With HISS, we obtain for Al$_3$GaC$_2$O$_2$ in #42 a theoretical VBM–CBM gap of 2.53 eV.

Calculations on MoNAs in Cmc21 with PET-MAD-S 1.6 (machine-learned potential) yield an average volume per atom of 12.4 Å³ per atom.

With PET-MAD-S 1.6 (machine-learned potential), we obtain for VAg$_3$Cu$_2$ in #123 (remark: not the ground state; without LO-TO splitting) a highest Γ-point phonon frequency of 230 cm⁻¹.

With HSE, we obtain for Ni3SnN in Pm-3m (+1.5% biaxial strain in the (111) plane) an electronic DOS in a window of about ±0.2 eV centered on the Fermi energy of 0.407 states/eV per atom, a strain energy E$_s$ of 2.291 meV per atom and a mean in-plane normal stress in the tension-positive convention of 2.424 GPa.

With GGA-PBEsol, we obtain for GaTaO$_4$ in #65 (+3% uniaxial strain along [010]) an average volume per atom of 11.1 Å³ per atom.

With r²SCAN, we obtain for PtAl$_7$ in #225 (remark: doubtful) an electronic DOS in a window of about ±0.2 eV centered on the Fermi energy of 0.409 states/eV per atom.

Calculations on TiW$_2$Co in #44 with HSE yield a net magnetization of 0.42 μB/atom.

With GGA-PBEsol, we obtain for HgZn$_3$STe$_3$ in #160 a compression modulus of 51 GPa.

With GGA-PBEsol, we obtain for BaRh$_2$Sn in #166 a bulk resistivity × MFP, basal plane of 9.535 10⁻¹⁶ Ω m².

Calculations on ordered PbSe$_{0.8}$Te$_{0.2}$ in #160 with HSE yield a heat of formation of -0.44 eV atom⁻¹.

With GGA-PBEsol, we obtain for Na$_2$InGaS$_4$ in #82 an average volume per atom of 24.3 Å³ per atom.

With PET-OMat-S (machine-learned potential), we obtain for ordered PbGe$_{0.5}$Si$_{3.5}$ in #44 a compression modulus of 62 GPa.

With r²SCAN, we obtain for α-alane (AlH$_3$) a compression modulus of 38 GPa. In the lab, it shows a bulk modulus of 47.9 GPa (298 K, DAC XRD compression).

With r²SCAN, we obtain for Sn$_2$Si$_3$C$_3$ in #6 (+0.5% biaxial strain in the (100) plane) an average volume per atom of 15.2 Å³ per atom.

Calculations on NaCaAlH$_6$ in #216 with HSE yield an electron effective mass of 0.51 m_e.

Calculations on Ra$_2$SrS$_3$ in #71 with PET-MAD-S 1.6 (machine-learned potential) yield a lowest zone-centre optic mode frequency (negative when imaginary) of 61.09 cm⁻¹.

Calculations on HfTi$_2$Rh$_3$Ni$_2$B in #38 with GGA-PBEsol yield a compression modulus of 224 GPa.

Calculations on SrSiN$_2$ in #122 with GW (G₀W₀@HSE06) yield a theoretical direct band gap of 5.418 eV. As measured, SrSiN2 (P21/c) has an optical gap of 4.2 eV (roughly, at an unstated temperature).

Calculations on K$_2$RbSc$_3$Se$_6$ in #8 with GGA-PBEsol yield a heat of formation of -1.61 eV atom⁻¹.

With TASK, we obtain for Ga2SeTe2 in Cc a theoretical VBM–CBM gap of 2.15 eV. Measurements on Ga2SeTe2 (defect zincblende, vacancies without long-range order, F-43m) find a band gap of 1.27 eV (optical transmission and reflectance).

With GGA-PBEsol, we obtain for ordered PbSe$_{0.2}$Te$_{0.8}$ in #12 (+3% biaxial strain in the (010) plane, other dimensions held) a lowest zone-centre optic mode frequency (negative when imaginary) of -33.60 cm⁻¹.

Calculations on Mg$_6$IrAg$_2$ in #164 with HSE yield a heat of formation of -0.17 eV atom⁻¹.

With r²SCAN+D3(BJ)-ATM, we obtain for Zn8SeTe7 in P-4m2 a direction-averaged hole mass m$_h$ (harmonic mean) of 0.234 m_e.

With PET-OMAD-S (machine-learned potential), we obtain for La$_3$InCu$_4$O$_8$ in #166 a compression modulus of 142 GPa.